According to PBE, rhombohedral BiFeO3 (R3c) (-4.5% biaxial strain in the (0001) plane, other dimensions held) (remark: not the ground state) has an electronic DOS in a window of about ±0.2 eV centered on the Fermi energy of 0.586 states/eV per atom, a spin polarization P close to the Fermi level of -64.09 %, a maximum local spin moment of 2.726 μB and a half-trace of the in-plane stress tensor (compression negative) of -13.85 GPa. In the lab, unstrained BiFeO3 (rhombohedrally distorted perovskite, R3c) shows an ordered moment of 4.11 μB (single crystal, for Fe).